- cubic Ca3Ga [Fm-3m], at 4 GPa: r2SCAN a-axis length 7.535 angstrom, theoretical density 2.949 g/cm³, average nearest-neighbor distance 3.263 angstrom, shortest center-to-vertex distance in the Ca coordination polyhedron 3.263 angstrom, longest center-to-vertex distance in the Ca coordination polyhedron 3.263 angstrom, relative change in volume ΔV/V0 -11.77 %
- monoclinic InGa2Al2As5 [Cm], +2% uniaxial strain along [010]: PBE a-axis length 13.63 angstrom, length of lattice vector b 4.206 angstrom, lattice parameter c 10.07 angstrom, theoretical density 4.528 g/cm³, average nearest-neighbor distance 2.503 angstrom, shortest center-to-vertex distance in the As coordination polyhedron 2.473 angstrom
- monoclinic SnReSe4 [P2/m], at 1.5 GPa: rev-vdW-DF2 a-axis length 5.548 angstrom, length of lattice vector b 3.451 angstrom, lattice parameter c 6.979 angstrom, theoretical density 7.739 g/cm³, average nearest-neighbor distance 2.546 angstrom, shortest center-to-vertex distance in the Re coordination polyhedron 2.481 angstrom
- orthorhombic Co3Ni5B4 [Amm2], at 6 GPa: PBE a-axis length 4.198 angstrom, length of lattice vector b 6.983 angstrom, lattice parameter c 6.990 angstrom, theoretical density 8.322 g/cm³, average nearest-neighbor distance 2.062 angstrom, shortest center-to-vertex distance in the Ni coordination polyhedron 2.100 angstrom
- BiVO4 [P4/nbm]: PBEsol a-axis length 5.586 angstrom, lattice parameter c 4.796 angstrom, theoretical density 7.189 g/cm³, average nearest-neighbor distance 1.851 angstrom, shortest center-to-vertex distance in the Bi coordination polyhedron 2.444 angstrom, longest center-to-vertex distance in the Bi coordination polyhedron 2.444 angstrom [experiment: BiVO4 (pucherite, Pbcn): density = 6.57 g/cm³ (calculated from X-ray cell)]
- monoclinic Ga2Al3NP4 [Cm]: PBEsol a-axis length 12.31 angstrom, length of lattice vector b 3.706 angstrom, lattice parameter c 9.105 angstrom, theoretical density 3.323 g/cm³, average nearest-neighbor distance 2.186 angstrom, angle between the a and c axes of the conventional cell 120.4 °
- TaNb7C8 [P2/m], -1% biaxial strain in the (001) plane: PBEsol a-axis length 5.396 angstrom, length of lattice vector b 3.111 angstrom, lattice parameter c 10.50 angstrom, theoretical density 8.866 g/cm³, average nearest-neighbor distance 2.211 angstrom, shortest center-to-vertex distance in the Nb coordination polyhedron 2.212 angstrom
- monoclinic Sn2OF2 [C2/m]: r2SCAN+rVV10 a-axis length 9.181 angstrom, length of lattice vector b 7.816 angstrom, lattice parameter c 5.031 angstrom, theoretical density 5.409 g/cm³, average nearest-neighbor distance 2.109 angstrom, angle between the a and c axes of the conventional cell 97.63 ° [experiment: a = 9.296, b = 8.076, c = 5.074 Å (diffraction structure determination, on the paper's own axes), density = 5.11 g/cm³ (single crystal, measured density)]
- tetragonal TiNb2CN2 [I4mm]: PBE a-axis length 3.111 angstrom, lattice parameter c 13.16 angstrom, theoretical density 7.136 g/cm³, average nearest-neighbor distance 2.154 angstrom, shortest center-to-vertex distance in the Nb coordination polyhedron 2.181 angstrom, longest center-to-vertex distance in the Nb coordination polyhedron 2.270 angstrom
- monoclinic Ba4InNbO8 [C2/m], at 6 GPa: r2SCAN a-axis length 13.85 angstrom, length of lattice vector b 4.080 angstrom, lattice parameter c 8.218 angstrom, theoretical density 6.633 g/cm³, average nearest-neighbor distance 2.187 angstrom, shortest center-to-vertex distance in the In coordination polyhedron 2.040 angstrom
- Y2FeSbO7 [Imma]: PBE+U a-axis length 7.243 angstrom, length of lattice vector b 7.371 angstrom, lattice parameter c 10.30 angstrom
- CuGaO2 [R3m], +3% biaxial strain in the (0001) plane: PBEsol a-axis length 3.344 angstrom, lattice parameter c 15.10 angstrom, theoretical density 5.627 g/cm³, average nearest-neighbor distance 1.921 angstrom, shortest center-to-vertex distance in the Cu coordination polyhedron 1.978 angstrom, longest center-to-vertex distance in the Cu coordination polyhedron 1.978 angstrom [experiment: unstrained CuGaO2 (R-3m): density = 6.034 g/cm³ (X-ray)]
- trigonal ordered Hf0.5Zr0.5Cl3 [P312], at 3 GPa: PBE+D3(BJ) a-axis length 5.915 angstrom, lattice parameter c 5.728 angstrom, theoretical density 4.615 g/cm³, average nearest-neighbor distance 2.486 angstrom
- orthorhombic In3As2Sb [Imm2], -2% uniaxial strain along [100]: PBE a-axis length 4.396 angstrom, length of lattice vector b 13.45 angstrom, lattice parameter c 6.393 angstrom, theoretical density 5.412 g/cm³, average nearest-neighbor distance 2.706 angstrom, shortest center-to-vertex distance in the Sb coordination polyhedron 2.820 angstrom
- trigonal CrTaS2Se2 [P3m1], -0.75% biaxial strain in the (0001) plane: rev-vdW-DF2 a-axis length 3.240 angstrom, lattice parameter c 12.39 angstrom, theoretical density 6.705 g/cm³, average nearest-neighbor distance 2.430 angstrom, shortest center-to-vertex distance in the Cr coordination polyhedron 2.329 angstrom, longest center-to-vertex distance in the Cr coordination polyhedron 2.451 angstrom
- tetragonal ordered Hf0.25Zr0.75O2 [P-4m2], -0.8% biaxial strain in the (001) plane: PBEsol a-axis length 3.551 angstrom, lattice parameter c 10.38 angstrom, theoretical density 7.364 g/cm³, average nearest-neighbor distance 2.064 angstrom, shortest center-to-vertex distance in the Zr coordination polyhedron 2.065 angstrom, longest center-to-vertex distance in the Zr coordination polyhedron 2.067 angstrom
- tetragonal La2FeAlO6 [P4/mmm]: PBEsol a-axis length 3.778 angstrom, lattice parameter c 7.619 angstrom, theoretical density 6.973 g/cm³, average nearest-neighbor distance 2.043 angstrom
- orthorhombic Pb2BiNbO6 [Pmm2]: LDA a-axis length 3.875 angstrom, length of lattice vector b 7.844 angstrom, lattice parameter c 5.290 angstrom, theoretical density 8.389 g/cm³, average nearest-neighbor distance 2.067 angstrom
- trigonal Hf3S4Se2 [P-3m1], +2% biaxial strain in the (0001) plane: PBE+D3(BJ) a-axis length 3.710 angstrom, lattice parameter c 17.45 angstrom, theoretical density 6.559 g/cm³, average nearest-neighbor distance 2.595 angstrom, shortest center-to-vertex distance in the Se coordination polyhedron 2.665 angstrom, longest center-to-vertex distance in the Se coordination polyhedron 2.665 angstrom
- PbHfO3 [R3m], -1% biaxial strain in the (0001) plane: PBE a-axis length 5.820 angstrom, lattice parameter c 7.380 angstrom, theoretical density 9.979 g/cm³, average nearest-neighbor distance 2.122 angstrom, shortest center-to-vertex distance in the O coordination polyhedron 2.031 angstrom, longest center-to-vertex distance in the O coordination polyhedron 2.152 angstrom
- Ba3HfTi2O9 [P4/mmm], -1% uniaxial strain along [001]: PBE a-axis length 4.105 angstrom, lattice parameter c 12.06 angstrom, theoretical density 6.781 g/cm³, average nearest-neighbor distance 2.176 angstrom, shortest center-to-vertex distance in the Hf coordination polyhedron 2.052 angstrom, longest center-to-vertex distance in the Hf coordination polyhedron 2.112 angstrom
- trigonal ordered Ge0.25Si0.75C [P3m1], -0.75% uniaxial strain along [0001]: PBEsol a-axis length 3.117 angstrom, lattice parameter c 10.12 angstrom, theoretical density 3.996 g/cm³, average nearest-neighbor distance 1.887 angstrom, shortest center-to-vertex distance in the C coordination polyhedron 1.866 angstrom, longest center-to-vertex distance in the C coordination polyhedron 1.979 angstrom
- orthorhombic Y3VO7 [C2221]: PBE+U a-axis length 7.524 angstrom, length of lattice vector b 10.37 angstrom, lattice parameter c 7.312 angstrom
- monoclinic Pb3NiTa2O9 [Cm]: PBE+U a-axis length 5.768 angstrom, length of lattice vector b 17.35 angstrom, lattice parameter c 4.102 angstrom, angle between the a and c axes of the conventional cell 90.50 °